[PBE+D3(BJ)] monoclinic ordered AlSe0.625S0.375 (Pm, No. 6): volume = 23 Å³ per atom
[MACE-MPA-0 (machine-learned potential)] theta-TaN (P-6m2): energy of formation = -1.1 eV per atom [lab value: TaN (hexagonal): formation enthalpy -251 kJ/mol, or -1.3 eV/atom (298 K)]
[PBE] tetragonal TiCaO3 (P4mm, No. 99): volume = 13 Å³ per atom [lab value: TiCaO3 (Pnma): volume 11.18 Å³/atom (298 K, diffraction)]
[SCAN] monoclinic ordered Hf0.25Zr0.75C (C2/m, No. 12), ε_biax = -3% in the (010) plane: density of states within about 0.2 eV of the Fermi level = 0.128 states/eV per atom
[r2SCAN] Ag2CuAl (P-6m2), at 4 GPa: lattice constant a = 2.817 Å, lattice constant c = 17.33 Å, density = 8.543 g/cm³, mean distance to the nearest neighbour = 2.641 Å
[MACE-MPA-0 (machine-learned potential)] monoclinic AlInO3 (C2/m, No. 12) (remark: without LO-TO splitting): top optical phonon = 741 cm⁻¹
[MACE-MPA-0 (machine-learned potential)] Cd2ZnSe3 (P3m1): volume = 28 Å³ per atom
[PBEsol] ZnSiBi2 (P3m1): density of states within about 0.2 eV of the Fermi level = 0.319 states/eV per atom, mean Fermi velocity = 4.149 10⁵ m/s
[PBEsol] FePtB2 (Imma): energy of formation = -0.2 eV per atom
[r2SCAN] rhombohedral RbAsF6 (R-3, No. 148): volume = 15 Å³ per atom
[HSE06@PBE] cubic SrHF (F-43m, No. 216), ε_biax = +1.5% in the (001) plane: computed band gap = 5.8 eV
[SevenNet-0 (machine-learned potential)] monoclinic TaAlO4 (C2/c, No. 15), ε_biax = +0.75% in the (001) plane: energy relative to the unstrained cell = 0.626 meV/atom, mean in-plane stress, positive in tension = 1.364 GPa
[PET-OMat-S (machine-learned potential)] CdHg3Te4 (P-4m2), +1.5% shear strain between [100] and [001] (remark: without LO-TO splitting): top optical phonon = 136 cm⁻¹
[LAK] Co2PdPtCu4 (P4mm): net moment = 0.5 μB per atom
[r2SCAN] rhombohedral TiMg2SiO6 (R3, No. 146), ε_biax = +1.6% in the (10-10) plane: mean electron mass = 2.38 electron masses
[HSE06] SrIn2As2 (P63/mmc): computed smallest direct gap = 0.167 eV